formula, space group, case, functional, result, observed
TiSiC2, P3m1, "(0001) biaxial strain, ε = -2.4%", PBE, a-axis lattice constant 3.171 Å; length of lattice vector c 5.286 Å; density ρ 3.607 g cm⁻³; mean nearest-neighbour (NN) spacing 1.916 Å; distance from silicon to the closest atom in its first coordination shell 1.892 Å; first-shell Si bond distance (max.) 1.910 Å, -
In2O3, Pbcn, -0.5% biaxial strain in the (100) plane, PBE, a-axis lattice constant 8.131 Å; b 5.565 Å; length of lattice vector c 5.656 Å; density ρ 7.205 g cm⁻³; mean nearest-neighbour (NN) spacing 2.164 Å; distance from indium to the closest atom in its first coordination shell 2.158 Å, "In2O3 (Pbcn): a = 7.929, b = 5.482, c = 5.59 Å (powder, on the paper's own axes); unstrained In2O3 (cubic, Ia-3): density 7.18 g/cm³ (298 K)"
TaMo3S8, Imm2, +0.5% uniaxial strain along [001], PBE+D3(BJ), a-axis lattice constant 3.188 Å; b 23.88 Å; length of lattice vector c 5.557 Å; density ρ 5.695 g cm⁻³; mean nearest-neighbour (NN) spacing 2.410 Å; distance from sulfur to the closest atom in its first coordination shell 2.407 Å, -
monoclinic sodium hydroxide, P2_1/m, "(001) biaxial strain, ε = -2%", PBEsol, a-axis lattice constant 3.339 Å; b 3.303 Å; length of lattice vector c 5.705 Å; density ρ 2.203 g cm⁻³; mean nearest-neighbour (NN) spacing 1.425 Å; distance from hydrogen to the closest atom in its first coordination shell 0.977 Å, unstrained NaOH (Cmcm): density 2.03 g/cm³
ZnCdTe2, P3m1, -, PBE, a-axis lattice constant 4.510 Å; length of lattice vector c 29.85 Å; density ρ 5.470 g cm⁻³; mean nearest-neighbour (NN) spacing 2.749 Å; distance from zinc to the closest atom in its first coordination shell 2.680 Å; first-shell Zn bond distance (max.) 2.736 Å, -
RePt9, P-6m2, at 3 GPa, LDA, a-axis lattice constant 2.720 Å; length of lattice vector c 22.73 Å; density ρ 22.14 g cm⁻³; mean nearest-neighbour (NN) spacing 2.698 Å; distance from platinum to the closest atom in its first coordination shell 2.645 Å; first-shell Pt bond distance (max.) 2.800 Å, -
ordered Mg0.5Zn0.5O, P-4m2, "(001) biaxial strain, ε = -1.2%", PBE, a-axis lattice constant 3.243 Å; length of lattice vector c 4.628 Å; density ρ 4.152 g cm⁻³; mean nearest-neighbour (NN) spacing 1.986 Å; distance from zinc to the closest atom in its first coordination shell 2.003 Å; first-shell Zn bond distance (max.) 2.003 Å, -
HfZr5N6, Cm, "(001) biaxial strain, ε = -1.6%", PBEsol, a-axis lattice constant 11.96 Å; b 3.107 Å; length of lattice vector c 7.790 Å; density ρ 8.661 g cm⁻³; mean nearest-neighbour (NN) spacing 2.234 Å; distance from zirconium to the closest atom in its first coordination shell 2.235 Å, -
ordered Hf0.5Zr0.5TaSi2, Pmm2, "(001) biaxial strain, ε = +2%", r2SCAN, a-axis lattice constant 3.102 Å; b 8.677 Å; length of lattice vector c 5.097 Å; density ρ 9.005 g cm⁻³; mean nearest-neighbour (NN) spacing 2.744 Å; distance from hafnium to the closest atom in its first coordination shell 2.841 Å, -
V2WMoS8, Pmm2, -1.5% biaxial strain in the (010) plane, PBE+D3(BJ), a-axis lattice constant 3.097 Å; b 11.85 Å; length of lattice vector c 5.370 Å; density ρ 5.380 g cm⁻³; mean nearest-neighbour (NN) spacing 2.343 Å; distance from molybdenum to the closest atom in its first coordination shell 2.376 Å, -
Er4NiBiSb8, C2/m, -, PBE, a-axis lattice constant 23.69 Å; b 4.106 Å; length of lattice vector c 15.34 Å; β angle of the conventional unit cell 98.80 °, -
BiAsPI, P3m1, at 2 GPa, PBEsol, a-axis lattice constant 3.789 Å; length of lattice vector c 24.24 Å; density ρ 7.304 g cm⁻³; mean nearest-neighbour (NN) spacing 2.799 Å; distance from iodine to the closest atom in its first coordination shell 3.125 Å; first-shell I bond distance (max.) 3.789 Å, -
AlIn2N3, P-3m1, -, PBE, a-axis lattice constant 3.179 Å; length of lattice vector c 7.877 Å; density ρ 7.194 g cm⁻³; mean nearest-neighbour (NN) spacing 2.222 Å, -
W2MoO9, Cmmm, -0.75% uniaxial strain along [010], PBEsol, a-axis lattice constant 7.420 Å; b 12.70 Å; length of lattice vector c 3.804 Å; density ρ 5.629 g cm⁻³; mean nearest-neighbour (NN) spacing 1.898 Å; distance from tungsten to the closest atom in its first coordination shell 1.899 Å, -
GaTaO4, Cmc21, +1% biaxial strain in the (010) plane, PBE, a-axis lattice constant 3.765 Å; b 15.99 Å; length of lattice vector c 5.224 Å; density ρ 6.644 g cm⁻³; mean nearest-neighbour (NN) spacing 1.909 Å; distance from gallium to the closest atom in its first coordination shell 1.883 Å, -
Ta6AsP5, P-62m, -, PBEsol, a-axis lattice constant 5.673 Å; length of lattice vector c 6.745 Å; density ρ 11.62 g cm⁻³; mean nearest-neighbour (NN) spacing 2.514 Å; distance from phosphorus to the closest atom in its first coordination shell 2.501 Å; first-shell P bond distance (max.) 2.534 Å, -
B1 silver chloride, -, relaxed from the rocksalt structure, PBEsol, a-axis lattice constant 5.445 Å; density ρ 5.898 g cm⁻³; mean nearest-neighbour (NN) spacing 2.722 Å; d_min(Ag–any atom) 2.722 Å, "a = 5.54 Å, density 5.56 g/cm³ (cerargyrite, given as specific gravity)"
MnCo, Pm-3m, "(111) biaxial strain, ε = -1.5%", PBEsol, a-axis lattice constant 2.791 Å; density ρ 8.703 g cm⁻³; mean nearest-neighbour (NN) spacing 2.403 Å; distance from manganese to the closest atom in its first coordination shell 2.403 Å; first-shell Mn bond distance (max.) 2.458 Å; out-of-plane strain normal to (111) 1.035 %, -
Cs2GeCl3I3, R3m, -, PBEsol, a-axis lattice constant 7.872 Å; length of lattice vector c 18.69 Å; density ρ 4.100 g cm⁻³; mean nearest-neighbour (NN) spacing 2.785 Å, -
PtNiSi2, Pmc2_1, under uniaxial strain of +2.4% in the [010] direction, r2SCAN, a-axis lattice constant 3.416 Å; b 5.951 Å; length of lattice vector c 5.346 Å; density ρ 9.471 g cm⁻³; mean nearest-neighbour (NN) spacing 2.327 Å; distance from silicon to the closest atom in its first coordination shell 2.305 Å, -
bronze-phase titanium dioxide, -, "(001) biaxial strain, ε = +1.5%", PBEsol, a-axis lattice constant 12.36 Å; b 3.790 Å; length of lattice vector c 6.477 Å; density ρ 3.662 g cm⁻³; mean nearest-neighbour (NN) spacing 1.863 Å; distance from titanium to the closest atom in its first coordination shell 1.768 Å, "TiO2 (C2/m): a = 12.179, b = 3.741, c = 6.525 Å (powder, diffraction, on the paper's own axes); unstrained TiO2 (TiO2(B), monoclinic, C2/m): density 3.73 g/cm³"
YScGaN3, P3m1, "(0001) biaxial strain, ε = +1.5%", PBE, a-axis lattice constant 3.317 Å; length of lattice vector c 7.721 Å; density ρ 5.544 g cm⁻³; mean nearest-neighbour (NN) spacing 2.283 Å; distance from scandium to the closest atom in its first coordination shell 2.262 Å; first-shell Sc bond distance (max.) 2.328 Å, -
Mn9Ag2CuO16, C222, -, PBE+U, a-axis lattice constant 8.449 Å; b 9.296 Å; length of lattice vector c 8.426 Å, -
LaY3Mn4O12, P-42m, -, PBE+U, a-axis lattice constant 5.477 Å; length of lattice vector c 7.821 Å, -
ZrTa3C4, Pmmm, -, PBE, a-axis lattice constant 3.198 Å; b 4.521 Å; length of lattice vector c 6.410 Å; density ρ 12.22 g cm⁻³; mean nearest-neighbour (NN) spacing 2.245 Å, -
ordered Si0.5Ge0.3Sn0.2, R3m, "(0001) biaxial strain, ε = -0.75%", PBE, a-axis lattice constant 4.060 Å; length of lattice vector c 50.37 Å; density ρ 4.128 g cm⁻³; mean nearest-neighbour (NN) spacing 2.448 Å; distance from tin to the closest atom in its first coordination shell 2.542 Å; first-shell Sn bond distance (max.) 2.678 Å, -
TiMoCN, P3m1, under uniaxial strain of -0.5% in the [1-100] direction, PBE, a-axis lattice constant 2.925 Å; length of lattice vector c 11.06 Å; density ρ 6.862 g cm⁻³; mean nearest-neighbour (NN) spacing 2.157 Å; distance from titanium to the closest atom in its first coordination shell 2.122 Å; first-shell Ti bond distance (max.) 2.231 Å, -
LiMnAs, P4/nmm, -, PBEsol, a-axis lattice constant 4.072 Å; length of lattice vector c 6.067 Å; density ρ 4.516 g cm⁻³; mean nearest-neighbour (NN) spacing 2.517 Å; distance from manganese to the closest atom in its first coordination shell 2.471 Å; first-shell Mn bond distance (max.) 2.471 Å, "a = 4.255, c = 6.164 Å (tetragonal, 293 K, powder XRD), density 4.02 g/cm³ (LiMnP type, measured density)"
PbCaSb4O12, P-31m, under uniaxial strain of -1% in the [1-100] direction, PBEsol, a-axis lattice constant 5.250 Å; length of lattice vector c 10.42 Å; density ρ 6.140 g cm⁻³; mean nearest-neighbour (NN) spacing 2.046 Å; distance from calcium to the closest atom in its first coordination shell 2.391 Å; first-shell Ca bond distance (max.) 2.400 Å, -
In2BAs3, P3m1, "(0001) biaxial strain, ε = +2%", PBE, a-axis lattice constant 4.150 Å; length of lattice vector c 10.07 Å; density ρ 5.144 g cm⁻³; mean nearest-neighbour (NN) spacing 2.406 Å; distance from indium to the closest atom in its first coordination shell 2.615 Å; first-shell In bond distance (max.) 2.667 Å, -
V7Ir3Pt18, P-3m1, -, PBE, a-axis lattice constant 5.524 Å; length of lattice vector c 15.77 Å, -
LuScF6, P-3m1, -, PBE, a-axis lattice constant 3.816 Å; length of lattice vector c 8.319 Å; density ρ 5.285 g cm⁻³; mean nearest-neighbour (NN) spacing 2.151 Å, -